Crystal & Symmetry & System & observed & Method & Remark & Result \\
\hline
LiDy$_4$ReCd$_2$ & R$\bar{3}$m & - & - & SevenNet-l3i5 (machine-learned potential) & - & volume 24.6 Å³/atom \\
IrNi$_3$Ge$_2$Si$_2$ & Pm & ε$_{biax}$ = +3% in the (001) plane & - & PW91 & - & density of states within about 0.2 eV of the Fermi level 0.322 states/eV per atom \\
NaFeO$_2$ & C2/m & ε$_{biax}$ = +2.4% in the (100) plane & - & HSE06 hybrid DFT & - & calculated band gap 2.91 eV \\
K3TiF7 & P4/mbm & - & - & GGA-PBEsol & - & lowest optical phonon at the zone centre (negative if imaginary) -42.80 cm⁻¹ \\
Ag$_2$AlInTe$_4$ & I$\bar{4}$ & - & - & PET-MAD-S 1.6 (machine-learned potential) & - & bulk modulus 43 GPa \\
Ti$_2$Ta$_3$C$_3$Sn$_2$ & P3m1 & - & - & PET-OMat-S (machine-learned potential) & without LO-TO splitting & highest zone-center phonon frequency 663 cm-1 \\
WMoAsP & Pmm2 & uniaxial ε_[010] = +4.5%, ε$_⊥$ = 0 & - & optB88-vdW & - & calculated band gap 0.00 eV \\
TiMoS5 & Pmn21 & at 3 GPa & - & GGA-PBE & - & volume 21.0 Å³/atom \\
MnZnS2 & Cm & - & - & PET-OMat-S (machine-learned potential) & - & formation energy -0.68 eV/atom \\
IrPt$_2$NiSi$_4$ & Pm & +1.5% biaxial strain parallel to (100), zero out-of-plane strain & - & MACE-MPA-0 (machine-learned potential) & - & energy relative to the unstrained cell 7.677 meV/atom; mean in-plane stress, positive in tension 5.474 GPa \\
TaW$_2$N$_3$ & P$\bar{6}$m2 & ε$_{biax}$ = +1% in the (0001) plane & - & DFT-LDA & - & density of states within about 0.2 eV of the Fermi level 0.407 states/eV per atom; energy relative to the unstrained cell 4.196 meV/atom; mean in-plane stress, positive in tension 6.912 GPa \\
ordered Si$_{0.5}$Ge$_{0.5}$ & P6$_3$/mmc & - & - & PW91 & doubtful: it includes the strain energy of another functional's geometry & formation energy 0.37 eV/atom \\
Sc3AlB2N6 & Amm2 & - & - & rev-vdW-DF2 & - & mean electron effective mass 0.41 m_e \\
Bi$_2$Te$_2$S & R$\bar{3}$m & ε$_{biax}$ = +3.6% in the (0001) plane & - & PBE+D3(BJ) & - & energy relative to the unstrained cell 16.83 meV/atom; mean in-plane stress, positive in tension 2.378 GPa \\
ordered Ge$_{0.5}$Si$_{0.5}$O$_2$ & P$\bar{4}$2$_1$m & - & - & GGA-PBE & - & bulk modulus 234 GPa \\
FeNiB & Ima2 & - & - & GGA-PBEsol & - & formation energy -0.30 eV/atom \\
BaPd$_2$SbBi & Pmm2 & ε$_{biax}$ = -1.2% in the (001) plane & - & GGA-PBE & - & volume 25.8 Å³/atom \\
PtS & P42/mmc & -1% biaxial strain in the (001) plane & unstrained PtS (cooperite, P42/mmc): density 10.254 g/cm³ (298 K, X-ray diffraction); unstrained PtS (tetragonal, P42/mmc): a = 3.477 Å & GGA-PBEsol & - & lattice constant a 3.439 Å; lattice constant c 6.120 Å; density 10.42 g/cm³; mean distance to the nearest neighbour 2.302 Å; shortest distance from Pt to its first shell of neighbours 2.302 Å; longest distance from Pt to its first shell of neighbours 2.302 Å \\
SnCd$_4$STe$_4$ & R3m & at the lattice parameters of SnGe$_4$STe$_4$ & - & rev-vdW-DF2 & - & density of states within about 0.2 eV of the Fermi level 0.234 states/eV per atom \\
CrNbS$_2$Se$_2$ & P2/m & -1.2% uniaxial strain parallel to [010] & - & rev-vdW-DF2 & - & lattice constant a 5.795 Å; lattice constant b 3.358 Å; lattice constant c 5.986 Å; density 5.231 g/cm³; mean distance to the nearest neighbour 2.427 Å; shortest distance from Se to its first shell of neighbours 2.511 Å \\
ordered In$_{0.5}$Al$_{1.5}$O$_3$ & R3 & ε$_{biax}$ = +1% in the (0001) plane & - & GGA-PBEsol & - & volume 9.6 Å³/atom \\
NbRu$_3$O$_8$ & R$\bar{3}$ & - & - & MACE-MPA-0 (machine-learned potential) & - & volume 10.4 Å³/atom \\
CdZnO2 & P3m1 & - & - & DFT-LDA & doubtful: it includes the strain energy of another functional's geometry & formation energy -1.45 eV/atom \\
HfTaNb$_4$N$_6$ & Pm & -1.2% uniaxial strain parallel to [010] & - & PET-OMAD-S (machine-learned potential) & - & volume 10.5 Å³/atom \\
ordered W$_{0.5}$Mo$_{0.5}$Si$_2$ & P4/mmm & - & - & GGA-PBE & - & formation energy -0.41 eV/atom \\
rutile NiF$_2$ & - & - & volume 11.11 Å³/atom (diffraction) & r2SCAN meta-GGA & - & volume 11.0 Å³/atom \\
ordered Sn$_{0.5}$Ge$_{0.5}$Se & - & 2D form & - & GGA-PBEsol & - & mean electron effective mass 0.17 m_e \\
MnCoPt$_6$ & P4/mmm & - & - & LDA (VWN) & - & net magnetic moment 0.89 μB/atom \\
PbSrF$_2$I$_2$ & R$\bar{3}$m & - & - & GGA-PBEsol & - & volume 28.9 Å³/atom \\
Ga$_4$P$_2$AsSb & R3m & - & - & GFN1-xTB (tight binding) & - & bulk modulus 62 GPa \\
Zr3HfO8 & Amm2 & -3% uniaxial strain along [100] & - & GGA-PBE & - & mean electron effective mass 0.88 m_e \\
GeSi$_2$ & C2/m & +3% biaxial strain parallel to (001), zero out-of-plane strain & - & GGA-PBEsol & - & calculated band gap 0.26 eV \\